Simulation summary

At the DFT (PBE) level, a sheet of cadmium chloride (R-3m, rhombohedral) (layer number N = 1) (remark: doubtful: it includes the strain energy of another functional's geometry) shows a formation energy per atom of -1.1 eV per atom. At the DFT (PBEsol) level, Bi substituting for Se in Cd4Te3Se (P-43m) (1 in 4) shows a theoretical largest energy gap near the Fermi level of 0.282 eV and a theoretical electronic gap between occupied and empty levels of 0.000 eV. At the DFT (PBEsol) level, FeNbSe4 (Cm, monoclinic) shows a theoretical bandgap energy of 0.0 eV. At the DFT (PBEsol) level, a sheet of Bi2Sb4Te9 shows an E_vac − E_VBM of 5.1 eV. According to DFT (PBE), GaB3As4 (P-43m, cubic) has a hole conductivity effective mass (directional harmonic mean) of 0.198 m0 and a ΔH_mix relative to BAs (F-43m) and GaAs (F-43m) of 180.8 meV/atom. According to HSE06@PBE, the ordered Mg0.5Zn0.5F2(100) surface (Cmmm, orthorhombic) (13.4-Å-thick slab) has a theoretical lowest direct band-gap energy E_dir of 6.691 eV. According to DFT (PBEsol), substitutional Ta on the Mo site (site 2 of 2) in CaCdMo2O8 (I-4, tetragonal) (1 out of 4) has a total spin moment per cell of 1 Bohr magnetons and a maximum local spin moment of 0.109 Bohr magnetons. At the MACE-MPA-0+D3(BJ) (machine-learned potential) level, a sheet of CaH2O2 (P-3m1, trigonal) (2-layer stack) shows a cleavage energy E_cl of 0.4 J/m^2. According to r2SCAN meta-GGA, a neutral O vacancy defect (site 3 of 3) in NaCo5O3F5 (Cm, monoclinic) (28-atom cell, chemical potentials of the pure elements) (remark: not the ground state; doubtful: it includes the strain energy of another functional's geometry) has a formation enthalpy of 4.2 eV. According to MS2, the K2HgO2(100) surface (I4/mmm, tetragonal) (7.8-Å-thick slab) has an E_vac − E_CBM of 1.3 eV. According to DFT-LDA, the Ag2In3(0001) surface (P-3m1, trigonal) (17.5-Å-thick slab) has a vacuum work function of 4.5 eV. According to MACE-MPA-0 (machine-learned potential), the (001) surface of Ta2O5 (C2/m) (3.4 Å film) has a surface formation energy of 0.8 J/m^2. According to DFT-LDA, a neutral In-on-Sr antisite in SrIn2P2 (P63/mmc) (30-atom cell, from the pure elements) (remark: doubtful: it includes the strain energy of another functional's geometry) has a formation enthalpy of 3.3 eV. At the DFT (PBE) level, the SnGeSeTe(010) surface (Cm, monoclinic) (4.2-Å-thick slab) shows an E_vac − E_VBM of 4.5 eV. According to PBE+D3(BJ), alpha-quartz germanium dioxide (P3221, trigonal) (remark: doubtful: it includes the strain energy of another functional's geometry) has a formation energy per atom of -1.6 eV per atom. In the lab, it shows a formation enthalpy of -550 kJ/mol, or -1.9 eV/atom (298 K, thermochemical tables). At the r2SCAN meta-GGA level, CuZnSTe (R3m, rhombohedral) shows a density of states N(E) averaged over approximately E_F ± 0.4 eV of 0.374 states/eV per atom. According to WC, a sheet of boron nitride (P-6m2, hexagonal) (layer number N = 1) has a theoretical bandgap energy of 4.7 eV. When BN (P-6m2) is measured, the optical gap is 6.15 eV (nanostructure, 1 layer, 4 K, deep-UV reflectance contrast). According to RPBE, hexagonal Ni3Sn (remark: doubtful) has a density of states N(E) averaged over approximately E_F ± 0.2 eV of 0.572 states/eV per atom. At the PBE0@PBE level, a sheet of tungsten disulfide (P63/mmc, hexagonal) (3-layer stack) shows an E_vac − E_CBM of 3.4 eV. Measurements on WS2 (R3m) find an electron affinity of 3.62 eV (film, 1 layer, inverse photoemission with UPS). At the PBE+D3(BJ) level, the In2Ga3PAs4(100) surface (I-4m2, tetragonal) (8.2-Å-thick slab) (remark: doubtful: it includes the strain energy of another functional's geometry) shows a surface formation energy of 0.8 J/m^2. According to DFT (PBEsol), the Fe2Ni(10-11) surface (P-3m1, trigonal) (7.9-Å-thick slab) has an avg. NN distance r_NN of 2.381 Å, a film thickness (nucleus to nucleus) of 5.966 Å and a closest atom–atom distance of 2.361 Å. At the DFT (PBE) level, the ordered Hf0.5Zr0.5N(110) surface (P4/mmm, tetragonal) (9.1-Å-thick slab) shows an avg. NN distance r_NN of 2.219 Å, a film thickness (nucleus to nucleus) of 7.013 Å and a closest atom–atom distance of 2.139 Å. According to DFT (PBEsol), the NiAs-type chromium antimonide(11-20) surface (6.0-Å-thick slab) has a density of states N(E) averaged over approximately E_F ± 0.4 eV of 0.659 states/eV per atom, a DOS spin polarization near E_F of 20.11 % and a maximum local spin moment of 3.575 Bohr magnetons. At the PET-OMAD-S (machine-learned potential) level, ordered Ta0.5Nb0.5N (P321, trigonal) shows a c44 of 187.3 GPa.